crystal & space group & case & method & remark & result & experimental value \\
\hline
Y3C2 & P-3m1 & spin-orbit: if heavy & DFT (r2SCAN) & - & r2SCAN resistivity of a square wire of width 8 nm at 300 K, including any spin-orbit correction 53.4 uOhm cm & - \\
tetragonal Na4Ni2Si23 & P42/mmc & - & hybrid DFT (HSE06) & - & heat of formation -0.01 eV atom⁻¹ & - \\
orthorhombic LuAu2ScS4 & Pmc21 & - & r²SCANh & without LO-TO splitting & highest optical phonon frequency at Γ 401 cm-1 & - \\
orthorhombic CaMnSiS4 & Cmcm & - & DFT (r2SCAN) & - & net magnetic moment μ 0.00 μ_B/atom & - \\
cubic NaIrSe2 & Fd-3m & temperature: 300 & PET-OMAD, anharmonic (SCPH), on a structure that the potential relaxed and DFT didn't & - & MLIP-based SCPH lowest static phonon frequency of the superlattice at 300 K 37 cm-1; lowest cell-doubling ω_static (SCPH, 300 K, MLIP) 37 cm-1; degree of anharmonicity at 300 K with zero-point vibrations included (SCPH, ML potential) 0.21; MLIP-based SCPH lattice vibrational free energy at 300 K -24.1 meV/atom; dynamical stabilization temperature (SCPH, machine-learned potential) 0.0 K; anharmonicity score at 300 K for classical nuclei from SCPH with an ML potential 0.20 & - \\
orthorhombic SnIF & Pmn21 & - & DFT (r2SCAN) & - & heat of formation -1.44 eV atom⁻¹ & - \\
monoclinic AgAs2 & P21/c & temperature: 600, bands: hse06, carriers: electrons, doping: 19 & r²SCAN's bands fitted to HSE06's (with spin-orbit coupling) & - & band gap used in the calculation (HSE06 with spin-orbit coupling) 0.95 eV & - \\
Rb3Ba4AgHf4Nb4O24 & P-43m & - & DFT (r2SCAN) & - & G-modulus 109 GPa; Young's modulus of elasticity 271 GPa & - \\
2H-CuScO2 & P63/mmc & temperature: 300, mass of: Sc, mass: 88.9 & Boltzmann equation in r²SCAN+U, with Sc's mass set to 88.9 & - & coherence fraction κC/κL at 300 K (r2SCAN+U, BTE, one element's mass changed) 0.49 %; τ_4ph⁻¹/τ_tot⁻¹ of heat-carrying modes (300 K, BTE, r²SCAN+U, modified mass for one element) 12.5 %; phonon mean free path at 50% cumulative lattice thermal conductivity at 300 K (BTE, r2SCAN+U, one element's mass changed) 180.7 nm; κL along a at 300 K (r2SCAN+U BTE, one element's mass changed) 20.10 W/(m·K); lattice thermal conductivity along the b axis at 300 K (BTE, r2SCAN+U) with the atomic mass of one element modified 20.10 W/(m·K); phonon thermal conductivity in the c direction at 300 K from the BTE with r2SCAN+U force constants and an artificial mass for one element 33.98 W/(m·K) & - \\
cubic ordered Mg0.125Zn0.875Se & F-43m & - & a thermal average over PBEsol's bands (fitted to HSE06's) & - & HSE06 conductivity effective mass of electrons 0.148 mₑ & - \\
cubic TbNi4Au & F-43m & - & r²SCAN, from the optical spectrum & - & free-carrier plasma frequency ωp 3.24 eV & - \\
hexagonal Na2As & P-62m & - & DFT (r2SCAN) & - & heat of formation -0.46 eV atom⁻¹ & - \\
monoclinic MgCrCo2P2 (1 0 1) surface & P21/m & - & DFT (r2SCAN) & - & surface energy 1.43 J/m^2 & - \\
Cu2Pd3O8 & P-1 & - & Meep, on r²SCAN+U with the gap of HSE06 & - & polarization extinction ratio (PER) of the wire grid at 248 nm 37.5 dB; WGP transmittance at 248 nm 43 % & - \\
tetragonal Y5Zr6NbN12 & P4/mmm & - & DFT (PBEsol) & - & average volume per atom 12.7 Å³/atom & - \\
HfZrCl8 & P2 & - & r²SCAN+rVV10 & - & average volume per atom 27.0 Å³/atom & - \\
Mg2Sn2AsP3 & C2 & - & phonons at Γ and the response to a field (r²SCAN+rVV10) & - & zero-frequency dielectric constant ε(0) given to AMSET 10.9; effective polar phonon energy 40 meV & - \\
hexagonal dilithium peroxide & - & - & hybrid DFT (HSE06) & - & calculated minimum direct band gap 4.28 eV & optical gap 3.0 eV (powder, 295 K, UV/Vis diffuse reflectance) \\
CaSnO3 & R-3 & - & hybrid DFT (HSE06) & - & calculated minimum direct band gap 5.07 eV; calculated electronic band gap Eg with SOC included 4.79 eV & band gap 4.4 eV (powder, optical absorption) \\
tetragonal CaZrSb & P4/nmm & - & DFT (r2SCAN) & - & D_calc 5.23 g/cm3; atomisation energy per atom 4.35 eV atom⁻¹; density of states at the Fermi level 0.271 per eV per atom & - \\
orthorhombic InSn2Bi & Pmmn & - & G0W0 from r²SCAN & - & excited-electron lifetime at 2 eV from one-shot GW 10.2 fs; G0W0 electron inelastic mean free path at 2 eV 13.5 nm; G0W0 electron inelastic mean free path at 5 eV 3.0 nm; hot-hole lifetime at 2 eV (G0W0) 8.3 fs; G0W0 hole inelastic mean free path at 2 eV 7.5 nm & - \\
cubic boric oxide & Ia-3 & - & hybrid DFT (HSE06) & - & calculated minimum direct band gap 8.31 eV & - \\
monoclinic BaPtH3 & C2/c & - & DD-r²SCANH with spin-orbit coupling & - & offset of the lowest direct gap above the band gap computed with DD-r²SCANH 0.50 eV & - \\
Sr8Be2GeSi5B4O28 & P1 & - & G0W0 from r²SCAN (with r²SCAN's spin-orbit coupling added) & - & calculated smallest direct gap from G0W0 with spin-orbit coupling 7.97 eV; calculated G0W0+SOC direct–fundamental gap difference 0.04 eV & - \\